Formula, Space group, Case, Method, Remark, Result, measured
orthorhombic WSnO₄, -, +2.4% biaxial strain in the (010) plane, GGA-PBE, -, computed minimum vertical band gap 1.606 eV, "unstrained WSnO4 (β (cubic), P213): band gap = 2.7 eV (direct, approximate)"
Pb₃HfTi₂O₉, "P4/mmm, tetragonal", -, PBEsol0, -, computed minimum vertical band gap 3.626 eV, -
B2 MnZn, -, -, GGA-PBE, not the ground state, volume per atom 13.5 Å³/atom, volume = 14.47 Å³/atom (diffraction)
HgZnSeTe, "R3m, rhombohedral", -, vdW-DF-cx, -, volume per atom 29.3 Å³/atom, -
TaNb₃N₄, "P6̄m2, hexagonal", -0.75% biaxial strain in the (0001) plane, GGA-PBE, -, strain component in the direction normal to (0001) 0.272 %, -
LaLuO3, C2/m, -, MACE-MPA-0+D3(BJ) (machine-learned potential), without LO-TO splitting, highest optical phonon frequency at Γ 547 1/cm, -
K₄OI₂, "I4/mmm, tetragonal", -2% biaxial strain in the (100) plane, GGA-PBE, -, computed electronic band gap 1.25 eV, -
Ge₃TiO₈, "Cmmm, orthorhombic", -, GW (G₀W₀@PBE), -, computed electronic band gap 1.19 eV, -
Y₃InGaN₅, "R3m, rhombohedral", -, GGA-PBE, -, directionally averaged hole effective mass (harmonic mean) 0.655 m0, -
Zn₄Se₃Te, "Cm, monoclinic", -, GGA-PBE, -, volume per atom 25.0 Å³/atom, -
Sc₂AlP₃, "P6̄m2, hexagonal", at 5 GPa, DFT-LDA, -, density of electronic states g(E) within roughly 0.2 eV on either side of the Fermi level 0.192 states/eV per atom, -
TiSiC₂, "P4̄m2, tetragonal", -, SevenNet-0 (machine-learned potential), -, lowest zone-centre optic mode frequency (negative when imaginary) 252.7 1/cm, -
Cd3PAs, Cmme, -, PET-MAD-S 1.6 (machine-learned potential), -, lowest zone-centre optic mode frequency (negative when imaginary) -58.87 1/cm, -
Heusler Ni₂MnSn, "Fm3̄m, cubic", -, DFT-LDA, -, bulk modulus 184 GPa, -
TaNbS5, Amm2, -, SevenNet-0 (machine-learned potential), doubtful: it relaxed to a cell whose proportions differ from the given one's by over 8%, lowest zone-centre optic mode frequency (negative when imaginary) -148.5 1/cm, -
Fe₃Co₇, "Amm2, orthorhombic", -1% biaxial strain in the (001) plane, EAM (force field), -, E(ε) − E(0) 1.607 meV atom⁻¹; average in-plane stress (tensile positive) -2.476 GPa, -
CoCu₃, "Cmmm, orthorhombic", -, GGA-PBEsol, -, lowest zone-centre optic mode frequency (negative when imaginary) 121.6 1/cm, -
In₂AlN₂Sb, "Imm2, orthorhombic", -, r²SCAN, -, volume per atom 19.0 Å³/atom, -
AlInN₂, "R3̄m, rhombohedral", -, rev-vdW-DF2, -, computed minimum vertical band gap 1.396 eV, "Al0.5In0.5N (alloy, wurtzite, P63mc): optical gap = 2.56 eV (film, sputtered on sapphire, degenerate n-type 10^20-10^21 cm-3, Burstein-Moss shifted)"
Al₂Se₃, "R3, rhombohedral", -, GGA-PBEsol, doubtful, directionally averaged hole effective mass (harmonic mean) 1.124 m0, -
In4TeSe2S, P3m1, -, PBEsol+D3, -, volume per atom 29.3 Å³/atom, -
MnFeAlSb, "P2₁, monoclinic", -, GGA-PBE, -, shortest Al nearest-neighbour distance 2.470 angstrom; maximum first-shell Al–neighbour separation r_max 3.149 angstrom, -
Ni4SiGe3, Pm, +0.8% biaxial strain in the (010) plane, GGA-PBE, -, maximum first-shell Si–neighbour separation r_max 2.464 angstrom; strain component in the direction normal to (010) -0.935 %, -
Sn₂Pb₃Si₃, "Pm, monoclinic", -, GGA-PBE, -, shortest Pb nearest-neighbour distance 2.730 angstrom; maximum first-shell Pb–neighbour separation r_max 3.164 angstrom, -
AgI, "F4̄3m, cubic", -, r²SCAN, -, "one-third of the trace of the high-frequency dielectric tensor 4.634; n_avg (long-wavelength limit, mean over directions) 2.153; refractive index difference n_e − n_o 0.000", "electronic permittivity = 4.9 (zincblende), refractive index = 2.22 (sphalerite, at 589 nm); AgI (iodyrite, P63mc): size of the birefringence = 0.01 (single crystal, at 589 nm)"
Ge7Sn, P3m1, -, GGA-PBEsol, -, formation energy from the elements 0.04 eV/atom, -
RuCo₂Ni₂Si₁₀, "R3̄m, rhombohedral", +2% biaxial strain in the (0001) plane, GGA-PBE, -, volume per atom 13.8 Å³/atom, -
layered perovskite Rb₂MnF₄, -, -, GGA-PBEsol, -, volume per atom 17.4 Å³/atom, -
Ba₂LaMnO₅, "P2₁, monoclinic", -, PBE+U, -, formation energy from the elements -2.95 eV/atom, -
K2ZrWSe6, P4/mmm, -, WC, -, density of electronic states g(E) within roughly 0.2 eV on either side of the Fermi level 0.483 states/eV per atom, -
MnNbCl₆, "P3̄1m, trigonal", -, DFT-LDA, -, maximum site-projected spin moment 3.945 μB, -
HfZr₂MoN₄, "Pmm2, orthorhombic", -, GGA-PBEsol, -, volume per atom 11.2 Å³/atom, -